* Y3MoO6 (R-3, #148): LDA (remark: doubtful: a missing or small moment may come from starting with too little spin, or none) calculated VBM–CBM gap 0.00 eV
* BaNiBr6 (R-3m): LDA calculated VBM–CBM gap 0.00 eV
* ordered Cu2Hf0.5Zr0.5Se3 (Pm, #6), uniaxial [010] strain of -0.8%: HSE06+D3(BJ) calculated VBM–CBM gap 1.01 eV
* BaSn3S4 (Cmmm, #65), keeping the BaPb3S4 lattice: HSEsol calculated VBM–CBM gap 0.52 eV
* AuSn (Immm, #71): HSE06 calculated VBM–CBM gap 0.00 eV; vs lab value: AuSn (B8_1, P63/mmc): band gap = 0 eV (a metal, no gap)
* MgSn3N4 (Pm-3m, #221): rSCAN calculated VBM–CBM gap 0.00 eV
* CsCaSbCl6 (P312), +0.5% biaxial strain in the (0001) plane: HSE06 calculated VBM–CBM gap 4.44 eV
* stannite Cu2HgSnS4, ε_biax = -3% in the (001) plane: N12-SX calculated VBM–CBM gap 0.85 eV; vs lab value: unstrained Cu2HgSnS4 (I-42m): band gap = 0.9 eV (powder, diffuse reflectance)